Computed values

When the Y-Ni-Bi compound YNiBi (space group F-43m) (on the lattice of YPdBi) is calculated with PBE, the maximum atom-resolved spin moment is 0.000 μB.

When Ta2ReMoP4 (tantalum rhenium molybdenum phosphide) (space group P3m1) is calculated with PET-OMat-S (machine-learned potential), the G_H is 119.9 GPa, the Young's modulus (Voigt–Reuss–Hill average) is 302.3 GPa, the c11 is 298.7 GPa, the c12 is 138.5 GPa, the c13 is 145.5 GPa and the c33 is 482.0 GPa.

When Pb2SbVO6 (space group Pmm2) is calculated with PBE, the formation energy is -1.4 eV per atom.

We ran vdW-DF-cx on Co2RhNiP2 (cobalt rhodium nickel phosphide) (space group P-62m) (at 15 GPa) and found that its theoretical band gap is 0.0 eV.

We ran AM05 on SiGe5P8 (space group Pm) (at 3 GPa) and found that its theoretical band gap is 0.0 eV.

We ran LDA on hexagonal diamond Si (space group P63/mmc) (+1.5% biaxial strain in the (0001) plane) (remark: without LO-TO splitting) and found that its highest phonon wavenumber at q = 0 (without LO–TO splitting) is 508 cm^-1. When unstrained Si (4-layer polytype, P63/mmc) is measured, the highest zone-centre phonon is 516 cm⁻¹ (powder, Raman at room temperature).

We ran revTPSS on a nanosheet of InGaTe2 (indium gallium telluride) (remark: doubtful) and found that its valence band maximum below the vacuum level is 5.4 eV.

We ran PBE on Sn6S5Se (space group C2/m) and found that its a-axis length is 13.13 Å, its lattice constant b is 5.882 Å, its cell length c is 8.305 Å, its ρ_calc is 5.195 g/cc, its average nearest-neighbour interatomic distance is 2.913 Å and its conventional unit-cell parameter β is 108.4 deg.

We ran PBE on orthorhombic ZnGeN2 (space group Pna21) (-0.5% biaxial strain in the (001) plane) and found that its theoretical band gap is 1.7 eV. Measurements on unstrained ZnGeN2 (Pna21) find a band gap of 3.2 eV.

When Sr3RbAsSe2 (space group P4/mmm) (-2% biaxial strain in the (001) plane) is calculated with PET-OMat-S (machine-learned potential), the volume is 36 Å^3/atom.

When zinc-blende ZnO is calculated with PBE, the volume is 12 Å^3/atom. Measurements on ZnO (P63mc) find a volume of 11.90 Å³/atom (293 K, diffraction).

When pyrochlore In2Ge2O7 (+0.5% biaxial strain in the (110) plane) is calculated with PBE (remark: doubtful), the directionally averaged hole effective mass (harmonic mean) is 1.868 m_0.

We ran PET-OMat-S (machine-learned potential) on CuPt-ordered InGaSb2 (space group R3m) and found that its volume is 33 Å^3/atom.

We ran HSE06@PBE on Ruddlesden–Popper Nb2SrLi2O7 (space group Cmcm) and found that its theoretical minimum direct band gap is 3.720 eV.

When AlB3As4 (space group P-43m) (-4.5% biaxial strain in the (001) plane, other dimensions held) is calculated with RPBE+D3, the m_e* is 0.31 m_0.

We ran PBE on SrB6 (strontium boride) (space group Pm-3m) and found that its volume is 11 Å^3/atom.